DFT results

P substituting for Ge in Si3C2Ge (space group I-4m2) (1 in 5) was studied in r2SCAN, where its density of states within about 0.4 eV of the Fermi level equals 0.101 states/eV per atom.
In the lab, MgAu (Pm-3m) shows a volume of 17.31 Å³/atom (diffraction). Within vdW-DF-cx, B2 MgAu (space group Pm-3m) is found to have a volume of 17.6 Å³ per atom.
Aluminum-site silicon in orthorhombic InAlAsSb (space group Pmm2) (on 1 of 8 sublattice sites) was studied in PBEsol, where its lattice constant a equals 4.341 Å, its lattice constant b equals 4.320 Å, its lattice constant c equals 6.091 Å, its mean distance from the doped site to its 4 nearest neighbours equals 2.550 Å and its change in volume per atom equals 0.179 %.
Within r2SCAN+rVV10, the (110) surface of Heusler MnCo2Si (space group Fm-3m) (5.9 Å film) is found to have a density of states within about 0.2 eV of the Fermi level of 0.530 states/eV per atom, a spin polarisation near the Fermi level of 17.96 % and a largest spin moment on one atom of 3.596 μB.
Nitrogen-site phosphorus in osbornite (titanium nitride) (on 1 of 16 sublattice sites) was studied in r2SCAN, where its substitution energy equals 4.33 eV.
As measured, unstrained H2NiO2 (beta, brucite type, P-3m1) has an ordered moment of 2 μB (powder, for Ni, neutron diffraction). Within PBEsol, H2NiO2 (space group P-3m1) (under +0.75% of biaxial strain in the (0001) plane) is found to have a largest spin moment on one atom of 1.590 μB.
The neutral nitrogen self-interstitial in δ-molybdenum mononitride (space group P63mc) (periodic cell with 32 atoms) was studied in PBE, where its largest shift of a host atom equals 0.350 Å.
WMoS2Te2 (space group Cm) was studied in PBE+D3(BJ), where its formation energy equals -0.53 eV per atom.
Within r2SCAN, calcium-site scandium in cotunnite-type calcium hydride (space group Pnma) (on 1 of 8 sublattice sites) is found to have a substitution energy of 1.14 eV.
Within HSEsol, trigonal Mg3O2Se (space group P-3m1) is found to have a computed band gap of 0.00 eV.
orthorhombic TiTaNbN3 (space group Pmm2) was studied in revPBE, where its density of states within about 0.4 eV of the Fermi level equals 0.433 states/eV per atom.
A neutral phosphorus vacancy (site 1 of 3) in orthorhombic Ga6P5As (space group Pmm2) (vs. pure elements, 24 atoms/cell) was studied in PBEsol+D3 (remark: doubtful: it includes the strain energy of another functional's geometry), where its formation energy equals 3.45 eV.
Within PBE+D3, the (010) surface plane of orthorhombic InGa2PSb2 (space group Imm2) (8.6-Å-thick slab) is found to have an electron affinity of 4.10 eV.
A (001) film of ZrO2 (about 8 Å thick) was studied in PBE, where its ionization potential equals 7.10 eV.
HfZrCl8 (space group P2) was studied in PBE+D3(BJ), where its volume equals 27.4 Å³ per atom.
The (11-20) surface plane of trigonal YLuO3 (space group P3m1) (3.6-Å-thick slab) was studied in PBEsol, where its surface energy equals 1.35 J/m².